Calculated properties

Within PET-MAD-S 1.6 (machine-learned potential), orthorhombic tellurium dioxide (Fdd2) (+1% biaxial strain in the (001) plane) is found to have a volume of 16.1 Å³ per atom. In the lab, unstrained TeO2 (P41212) shows a volume of 14.66 Å³/atom (diffraction).